Benchmark for C7H7N3O6 (P-1)

### Volume
| source | value | notes |
|---|---|---|
| r²SCAN+rVV10 | 9.35 Å³/atom | calculated |
| lab | 9.99 Å³/atom | 293 K, diffraction |